Calculated properties

C18H15NO6 [P-1, no. 2] by r²SCAN+rVV10 => per-atom electron population of the occupied N(2p) states 1.8, band center ε_2p − E_VBM of occupied N states -7.75 eV
GaSeS [P1, no. 1] by DFT-HSE06 => theoretical smallest direct band-gap energy Eg,dir 1.85 eV, theoretical Eg (with SOC) 1.82 eV
Ba2NiTeO6 [Fm-3m] by r²SCAN+U => K0 135 GPa; vs lab value: Ba2NiTeO6 (12-layer polytype, R-3m): bulk modulus 102 GPa (powder, synchrotron XRD in diamond anvil cell)
SrMgIr [Pnma, no. 62] by DFT-r2SCAN => ΔEf -0.26 eV per atom
Ca3SiP4 [Pnma] by DFT-r2SCAN => ⟨V_Bader⟩(Ca) 14.3 Å³, ⟨V_Bader⟩(Si) 9.3 Å³, ⟨V_Bader⟩(P) 30.6 Å³
MgGa2O4 [R3m] by DFT-r2SCAN => E above hull 33 meV atom⁻¹, E_coh 5.04 eV per atom, mass per unit volume 5.28 g/cm³; vs lab value: MgGa2O4 (spinel, Fd-3m): density 5.317 g/cm³ (single crystal, X-ray density)
Ti2Ni5Ir [Pbam, no. 55] by DFT-r2SCAN => DOS at the Fermi level (SOC included) 0.55 per eV per atom, cohesive energy with SOC 5.33 eV per atom
Ca4AuSn3 [P4/mmm, no. 123] by DFT-r2SCAN => K0 46 GPa